DFT results

SrMgZn (P-6m2), Al substituting for Zn, 1 in 12
functional: DFT (PBEsol)
energy of substitution: 0.1 eV

stannite-type SnHgCu2Se4, tin-site beryllium (Be_Sn), 1-in-4 replacement
functional: r2SCAN meta-GGA
remark: doubtful: the moment doesn't fit the electron count, so bands are partly filled on this k-mesh
calculated occupied-unoccupied gap: 0.000 eV

Zn2Si3O8 (C2/m), neutral zinc vacancy defect (v_Zn), 26-atom supercell
functional: optB88-vdW
remark: doubtful: the moment doesn't fit the electron count, so bands are partly filled on this k-mesh
M_tot per cell: 1.091 μB
largest local spin magnetic moment μ_spin: 0.331 μB

Mo3Ta2S5Se5 (P1), molybdenum-site antimony (Sb_Mo) (next to 4 S and 2 Se), 1-in-6 replacement
functional: rVV10
energy of substitution: 3.9 eV

SnTiSe2Te2 (P2/m)
functional: HSE06+D3(BJ)
density of states within about 0.4 eV of the Fermi energy: 0.267 states/eV per atom

Zn2CdO3 (Cc), neutral hydrogen interstitial (H_i), 36-atom supercell, elemental reference states
functional: r²SCAN+rVV10
remark: doubtful: it includes the strain energy of another functional's geometry
E_form: 0.4 eV

NbMoCo4 (P-3m1), (10-10) surface, 12.1 Å film
functional: HSEsol
calculated band gap: 0.0 eV

FeYF6 (001) surface (Fm-3m), slab thickness = 12.3 Å
functional: DFT (PBEsol)
net magnetic moment μ: 0.6 μB per atom

AgP2F12 (P-1), 2D sheet, 2-layer slab
functional: r²SCAN+D3(BJ)
mean nearest-neighbor separation: 1.651 Å
out-of-plane distance between the outermost atoms: 14.62 Å
average layer spacing d_avg: 7.900 Å

CaCuSb (P63/mmc), neutral Sb vacancy, 24-atom cell
functional: DFT (PBEsol)
density of states within about 0.4 eV of the Fermi energy: 0.211 states/eV per atom

Sc3URe8 (P3m1)
functional: MS1
density of states within about 0.4 eV of the Fermi energy: 1.053 states/eV per atom
spin polarization near EF: 12.49 %
largest local spin magnetic moment μ_spin: 1.038 μB

Mg8S3O2SeTe2 (Pmm2)
functional: r2SCAN meta-GGA
formation energy per atom: -1.6 eV/atom

TiGeSe6 (P-1), titanium-site zirconium (Zr_Ti), 1-in-4 replacement
functional: HSE06+D3(BJ)
calculated widest band gap in the vicinity of the Fermi level: 0.750 eV
calculated occupied-unoccupied gap: 0.750 eV

Ti3GaN (P4/mbm), (100) surface, 11.3 Å film
functional: SG4
remark: doubtful: it includes the strain energy of another functional's geometry
specific surface energy: 2.4 J m-2

LuVO4 (C2/c)
functional: HSE06 hybrid DFT
calculated widest band gap in the vicinity of the Fermi level: 4.134 eV
calculated occupied-unoccupied gap: 4.134 eV
measured: LuVO4 (I41/amd): band gap 3.87 eV (luminescence excitation spectra)

ZnMg3Ca (010) surface (P21/m), slab thickness = 8.5 Å
functional: DFT-LDA
work function: 3.5 eV